formula	symmetry	case	functional	remark	result	experimental value
Mn3RhN	Pm-3m	-	LDA	-	lattice constant a 3.678 Å; density 9.402 g/cm³; mean distance to the nearest neighbour 1.991 Å; shortest distance from Mn to its first shell of neighbours 1.839 Å; longest distance from Mn to its first shell of neighbours 1.839 Å	-
orthorhombic IrMoO4	Cmmm	under an applied pressure of 10 GPa	GGA-PBE	not the ground state	lattice constant a 6.385 Å; lattice constant b 6.447 Å; lattice constant c 3.141 Å; density 9.045 g/cm³; mean distance to the nearest neighbour 1.962 Å; shortest distance from O to its first shell of neighbours 1.941 Å	-
rhombohedral NaInF4	R-3m	-	LDA	-	lattice constant a 3.752 Å; lattice constant c 17.68 Å; density 4.939 g/cm³; mean distance to the nearest neighbour 2.143 Å	-
trigonal Pt6GeSi2	P31m	under an applied pressure of 2 GPa	GGA-PBEsol	-	lattice constant a 6.593 Å; lattice constant c 3.492 Å; density 16.41 g/cm³; mean distance to the nearest neighbour 2.429 Å; shortest distance from Pt to its first shell of neighbours 2.361 Å; longest distance from Pt to its first shell of neighbours 2.870 Å	-
hexagonal WReS4	P-6m2	under an applied pressure of 1.5 GPa	rev-vdW-DF2	-	lattice constant a 3.152 Å; lattice constant c 12.02 Å; density 7.999 g/cm³; mean distance to the nearest neighbour 2.408 Å	-
tetragonal BaSrIrO4	I4mm	+2.4% equibiaxial strain in (001)	GGA-PBEsol	-	lattice constant a 4.028 Å; lattice constant c 12.71 Å; density 7.750 g/cm³; mean distance to the nearest neighbour 2.155 Å; strain normal to the (001) plane -1.319 %	-
TiGeSi2N4O2	P1	+2% uniaxial strain along [010]	GGA-PBE	-	lattice constant a 5.081 Å; lattice constant b 5.621 Å; lattice constant c 5.502 Å; density 3.160 g/cm³; mean distance to the nearest neighbour 1.716 Å; shortest distance from Ge to its first shell of neighbours 1.794 Å	-
CsCoTe2O8	C2/m	-	PBE+U	-	lattice constant a 9.603 Å; lattice constant b 5.734 Å; lattice constant c 9.173 Å; β of the conventional cell 90.30 °	-
orthorhombic PbZrO3	Amm2	+2.4% equibiaxial strain in (001)	GGA-PBE	-	lattice constant a 4.263 Å; lattice constant b 6.067 Å; lattice constant c 5.953 Å; density 7.473 g/cm³; mean distance to the nearest neighbour 2.124 Å; shortest distance from Zr to its first shell of neighbours 2.039 Å	PbZrO3 (Amm2): a = 4.134, b = 5.89, c = 5.897 Å (diffraction, on the paper's own axes); unstrained PbZrO3 (Pbam): density = 8.3 g/cm³
trigonal C5Si7	P3m1	under an applied pressure of 1.5 GPa	GGA-PBEsol	-	lattice constant a 3.118 Å; lattice constant c 16.54 Å; density 3.059 g/cm³; mean distance to the nearest neighbour 1.850 Å; shortest distance from Si to its first shell of neighbours 1.878 Å; longest distance from Si to its first shell of neighbours 1.921 Å	-
tetragonal LaAsO4	I4_1/amd	under an applied pressure of 4 GPa	LDA	-	lattice constant a 7.225 Å; lattice constant c 6.476 Å; density 5.458 g/cm³; mean distance to the nearest neighbour 1.807 Å; change in volume -2.850 %	-
CrMoN2	Pmm2	-1.5% biaxial strain in the (001) plane	GGA-PBEsol	-	lattice constant a 2.665 Å; lattice constant b 2.723 Å; lattice constant c 4.804 Å; density 8.381 g/cm³; mean distance to the nearest neighbour 2.057 Å; shortest distance from N to its first shell of neighbours 2.038 Å	-